compound; symmetry; system; experiment; functional; remark; result
Na₃PSe₄; P-42₁c; Sb-for-P substitution, 1 in 4; -; HSE06@PBE; -; "calculated widest gap near the Fermi level 1.838 eV; calculated gap between filled and empty levels 1.838 eV"
CsCl; -; (001) film, about 11 Å thick, with Ag for the outermost Cs; -; DFT-HSE06; -; calculated smallest direct gap 2.621 eV
FePd; R-3m; -; FePd (CuAuI type, P4/mmm): ordered moment 2.85 μB (for Fe); DFT-PBE; -; "density of states within about 0.4 eV of the Fermi level 0.970 states/eV per atom; spin polarisation near the Fermi level -68.05 %; largest spin moment on one atom 2.932 μB"
MoWSe₄; Pmmn; ultrathin sheet, 2 layers; -; PBE+D3(BJ); -; "mean distance to the nearest neighbour 2.533 Å; height between the outermost atoms 9.760 Å; mean spacing of the layers 6.397 Å"
GeBiSb3Te7; P3m1; neutral Bi-on-Te antisite (site 6 of 7), 36-atom cell; -; DFT-PBE; -; calculated gap between filled and empty levels 0.000 eV
Pb₅Se₄Te(100) slab; C2/m; 6.3 Å film; -; DFT-PBE; -; ionization potential 4.5 eV
GaInTe₂(11-20) slab; R-3m; 4.2 Å film; -; DFT-PBE; -; surface energy 0.1 J/m²
In₃PAsSb; Imm2; -; -; DFT-r2SCAN; -; volume 30 Å³ per atom
SnC; R3m; B-for-C substitution (site 2 of 5), 20% B; -; DFT (LDA); doubtful; "net spin moment of the cell 0.249 μB; largest spin moment on one atom 0.085 μB"
NbWMo; Fmm2; (100) surface, 8.0 Å film; -; DFT-PBE; -; surface energy 3.3 J/m²
HgCd₂S₂Se(11-20) slab; P3m1; 8.5 Å film; -; RPBE; -; ionization potential 5.6 eV
LiAgF2; I-42d; (110) surface, 3.7 Å film; -; HSE06@PBE; -; calculated band gap 4.5 eV
AlGaSb₂(11-20) slab; P3m1; 8.7 Å film; -; HSE06@PBE; -; ionization potential 5.2 eV
Hg₂K; -; thin (110)-oriented layer, about 9 Å thick; -; DFT (LDA); doubtful; density of states within about 0.2 eV of the Fermi level 0.384 states/eV per atom
zinc-blende BiGa(110) slab; F-43m; 13.4 Å film; -; DFT (LDA); doubtful: it includes the strain energy of another functional's geometry; surface energy 0.5 J/m²
ZrSi2; Fddd; (110) surface, 4.4 Å film; ZrSi2 (Cmcm): work function 3.95 eV; DFT-r2SCAN; -; work function 3.5 eV
Mg2Si; -; (111) film, about 15 Å thick, with Ca for the outermost Mg; -; DFT-PBEsol; -; electron affinity 1.8 eV
In₄SiGe₃O₁₄; R-3m; Al-for-Ge substitution, 1 in 6; -; DFT-PBE; -; "lattice constant a 6.946 Å; lattice constant c 16.80 Å; mean distance from the doped site to its 6 nearest neighbours 1.924 Å; change in volume per atom -0.090 %"
MnP-type IrSi; -; -; -; DFT-PBE; -; density of states within about 0.2 eV of the Fermi level 0.367 states/eV per atom
NbTaAl₂O₈; Cm; -; -; DFT-PBEsol; -; energy of formation -2.9 eV per atom
Si3Ge2Sn; Imm2; (010) surface, 6.0 Å film, hydrogen-capped; -; DFT-PBE; -; ionization potential 4.3 eV
Sn₄Ni₇; P-6m2; neutral missing Sn atom (8-fold site), 33-atom cell; -; DFT-PBE; -; density of states within about 0.4 eV of the Fermi level 0.661 states/eV per atom
MoW₅; Cmmm; -; -; DFT-PBE; -; density of states within about 0.2 eV of the Fermi level 0.496 states/eV per atom
Pb₂TeS(110) slab; P4/mmm; 12.6 Å film; -; TPSS; -; ionization potential 4.6 eV
Pb4TeSe3; -; sheet; -; PBE0@PBE; -; calculated band gap 2.0 eV
rutile VO2; P42/mnm; (001) surface, 5.7 Å film; VO2 (P21/c): work function 4.81 eV; RPBE; -; work function 4.8 eV
AsPTe3; C2/m; sheet, 2 layers; -; r2SCAN+D3(BJ); -; electron affinity 4.1 eV
MoSSe; Cm; ultrathin sheet, 2 layers; -; DFT (LDA); doubtful; ionization potential 4.8 eV
Mg₆P₃Br₂Cl; R32; -; -; DFT-PBEsol; doubtful; "mean electronic relative permittivity 5.819; long-wavelength refractive index (mean over directions) 2.412"
Co; Fm-3m; -; Co (cubic close-packed (fcc), nanocrystalline, Fm-3m): ordered moment 1.8 μB (film, 21.6 nm, for Co, 300 K, SQUID magnetometry); DFT-PBEsol; -; "density of states at the Fermi level 1.264 states/eV per atom; mean Fermi velocity 3.626 10⁵ m/s; spin polarisation near the Fermi level -74.71 %; largest spin moment on one atom 1.670 μB"
M'-YTaO4; P2/c; -; "a = 5.109, c = 5.296 Å (powder, synchrotron X-ray diffraction, on the paper's own axes); YTaO4 (M' monoclinic, P2/c): density 7.55 g/cm³ (lightly doped phosphor)"; DFT-PBEsol; -; "lattice constant a 5.103 Å; lattice constant b 5.418 Å; lattice constant c 5.284 Å; density 7.642 g/cm³; mean distance to the nearest neighbour 1.977 Å; β of the conventional cell 96.77 °"
PtNiAl3; P3m1; -; -; WC; -; density of states within about 0.2 eV of the Fermi level 0.209 states/eV per atom